DFT results

When F4Pd (Fdd2) is measured, the volume is 12.57 Å³/atom (diffraction). F4Pd (I4_1md, No. 109) was studied in r²SCAN, where its volume equals 13 Å^3/atom.
Within r²SCAN, a neutral boron-site vacancy (site 2 of 2) in Al3B4O12Yb (R32, No. 155) (supercell of 40 atoms) (remark: 4f levels left out; 4f moments left out) is found to have a total magnetization of the cell of 3 μ_B and a largest on-site spin moment of 0.802 μ_B.
Mg5Zn3 (C2/m, No. 12) was studied in r²SCAN (remark: doubtful), where its density of states within about 0.4 eV of the Fermi energy equals 0.289 states/eV per atom.
Y2Pd3Pt3Si (P1) was studied in r²SCAN, where its formation energy from the elements equals -1.1 eV per atom.
The (100) face of La2RuZn4 (P4/nmm, No. 129) (10.6 Å thick film) was studied in PBEsol, where its work function φ equals 3.8 eV.
B2Cr5Ge (I4/mcm, No. 140) was studied in LDA, where its density of states within about 0.4 eV of the Fermi energy equals 1.063 states/eV per atom.
Within HISS, the (11-20) face of GaIn3PSb3 (R3m, No. 160) (6.6 Å thick film) is found to have an electron affinity (EA) of 4.4 eV.
Within HSE12s, the (100) face of SbSiV (P4/nmm, No. 129) (5.3 Å thick film) is found to have a calculated energy band gap of 0.0 eV.